DFT results

- AlSnS2 (11-20) (R-3m), 3.5 Å thick film: hybrid DFT (HSE06) mean density of states in a window of roughly ±0.2 eV centred on EF 0.127 states/eV per atom
- Co12NiPd3 (P-6m2): EAM (force field) Hill shear modulus 56.91 GPa, VRH Young's modulus 154.3 GPa, C11 254.3 GPa, C12 155.6 GPa, C13 120.9 GPa, C33 296.7 GPa
- Tl2MnSnCl6 (R-3): r²SCAN+rVV10 (remark: not the ground state) maximum site-projected spin moment 4.518 μB
- ZnIn2S4 (P-42m): PET-OMat-S (machine-learned potential) cell volume per atom 24.8 Å³/atom; vs experiment: ZnIn2S4 (R3m): volume 22.65 Å³/atom (diffraction)
- Co2PtPd (P4/nmm): DFT (PBEsol) mean density of states in a window of roughly ±0.2 eV centred on EF 0.963 states/eV per atom, degree of spin polarisation around EF -60.63 %, Hill shear modulus 112.3 GPa, VRH Young's modulus 290.6 GPa, C11 432.8 GPa, C12 100.1 GPa
- Mg3PtAu2 (P4/mmm): hybrid DFT (HSE06) mean density of states in a window of roughly ±0.2 eV centred on EF 0.251 states/eV per atom
- GaAl2C (10-10) (P63/mmc), 13.2 Å thick film: GAM (remark: doubtful: it includes the strain energy of another functional's geometry) specific surface energy 1.91 J/m2
- Sn4Si4CGe7 (Cm), Ga_Sn defect (site 3 of 4), x_Ga = 12.5%: DFT (r2SCAN) theoretical energy gap between occupied and unoccupied states 0.000 eV
- Ti3Nb2CN4 (C2/m), Hf_Ti defect (next to 2 C and 4 N), x_Hf = 11.1%: DFT (r2SCAN) lattice parameter a 10.27 Å, b-axis length 3.067 Å, unit-cell edge length c 7.531 Å, average distance from the dopant site to its 6 nearest neighbors 2.196 Å, relative variation of the volume per atom 1.403 %
- FrK2NbO4 (I-42m): DFT (PBEsol) cell volume per atom 21.5 Å³/atom
- Ni2In3 (11-20) (P-3m1), 4.4 Å thick film: DFT (r2SCAN) average nearest-neighbour interatomic distance 2.609 Å, vertical distance between the film's topmost and bottommost nuclei 2.762 Å, shortest nearest-neighbor distance 2.591 Å
- Cs2CuMnI3Cl3 (Fmm2): DFT (r2SCAN) (remark: doubtful) hole effective mass mh* harmonically averaged over directions 0.743 m0
- Nb2Mo4IrAl (Pm), neutral Ir-on-Nb antisite (site 1 of 2), 32-atom cell: hybrid DFT (HSE06) mean density of states in a window of roughly ±0.4 eV centred on EF 0.704 states/eV per atom
- ordered Ba0.8Sr0.2Au (110) (P4/mmm), 8.3 Å thick film: DFT (r2SCAN) average nearest-neighbour interatomic distance 3.319 Å, vertical distance between the film's topmost and bottommost nuclei 5.699 Å, shortest nearest-neighbor distance 3.141 Å
- ScAuAgGa (110) (F-43m), 9.2 Å thick film: r²SCAN+SOC E_vac − EF 4.01 eV
- Ni7Si (Fm-3m): DFT (r2SCAN) mean density of states in a window of roughly ±0.4 eV centred on EF 0.910 states/eV per atom, degree of spin polarisation around EF -57.82 %, maximum site-projected spin moment 0.830 μB
- CsRbNaYCl6 (F-43m): DFT (PBEsol) cell volume per atom 29.8 Å³/atom
- Au9Ga2Bi (P6/mmm), Cd_Ga defect, 1 of 6 replaced: DFT (PBEsol) (remark: doubtful: it relaxed to a cell whose proportions differ from the given one's by over 8%) substitution energy E_sub 0.46 eV
- Mo5Al (C2/m): hybrid DFT (HSE06) cell volume per atom 15.3 Å³/atom
- CaRh2Si2 (I4/mmm), Al_Si defect, 1 of 10 replaced: hybrid DFT (HSE06) substitution energy E_sub 0.45 eV
- Ge2SbSe3 (P21/m), two-dimensional crystal, 2-layer slab: rMS-RPBEl mean density of states in a window of roughly ±0.2 eV centred on EF 0.202 states/eV per atom
- Ta2RuFe3 (10-10) (P63/mmc), 12.4 Å thick film: DFT (PBEsol) (remark: doubtful) E_vac − EF 4.40 eV
- MgZn3Se3Te (Amm2), V_Mg× defect, 32 atoms per supercell, pure elements as reference: PET-MAD-S 1.6 (machine-learned potential) ΔEf 4.34 eV
- MgRhNiIn (F-43m), V_Mg× defect, 32 atoms per supercell: hybrid DFT (HSE06) mean density of states in a window of roughly ±0.4 eV centred on EF 0.288 states/eV per atom
- V2Ni3 (001) (Cmcm), 6.1 Å thick film: hybrid DFT (HSE06) net magnetization 0.87 μB/atom
- Y2BiCu3O6 (C2/m): SevenNet-0+D3(BJ) (machine-learned potential) bulk modulus B0 115 GPa
- CaHgSn (11-20) (P63mc), 9.6 Å thick film: DFT (PBEsol) VBM depth below vacuum 3.29 eV
- TiPd2Zn (I4/mmm), V substituting for Ti, 1 in 8: DFT (r2SCAN) lattice parameter a 3.945 Å, unit-cell edge length c 7.460 Å, average distance from the dopant site to its 12 nearest neighbors 2.739 Å, relative variation of the volume per atom -0.139 %
- MgLa2CoC (P4/mmm): SG4 mean density of states in a window of roughly ±0.4 eV centred on EF 0.704 states/eV per atom
- GaAl5P5As (Pm), Sn substituting for P (site 3 of 5), 1 in 10: hybrid DFT (HSE06) theoretical largest energy gap near the Fermi level 0.459 eV, theoretical energy gap between occupied and unoccupied states 0.000 eV
- Ag2O3 (Fdd2), (110) surface, 4.0 Å film: DFT (r2SCAN) E_vac − EF 6.29 eV
- Be4SiC3N8 (C2): hybrid DFT (HSE06) ρ_calc 3.334 g/cm3, average nearest-neighbour interatomic distance 1.542 Å, lattice parameter a 5.397 Å, b-axis length 7.244 Å, unit-cell edge length c 5.407 Å, interaxial angle β in the conventional cell 90.13 deg